AcBr3 (P63/m): theory against experiment

### Lattice constant c
| source | value | notes |
|---|---|---|
| r²SCAN | 4.723 Å | calculated |
| expt. | 4.69 Å | Y(OH)3 type |

### Lattice constant a
| source | value | notes |
|---|---|---|
| r²SCAN | 8.187 Å | calculated |
| expt. | 8.07 Å | Y(OH)3 type |

### Density
| source | value | notes |
|---|---|---|
| r2SCAN+rVV10 | 5.82 g/cm³ | calculated |
| r²SCAN | 5.66 g/cm³ | calculated |
| expt. | 5.85 g/cm³ | printed as specific gravity |

### Volume
| source | value | notes |
|---|---|---|
| PET-OMat-S (machine-learned potential) | 34.65 Å³/atom | calculated |
| r2SCAN+D4 | 33.34 Å³/atom | calculated |
| PBEsol | 32.61 Å³/atom | calculated |
| r²SCAN | 34.24 Å³/atom | calculated |
| r2SCAN+rVV10 | 33.28 Å³/atom | calculated |
| expt. | 33.06 Å³/atom | diffraction |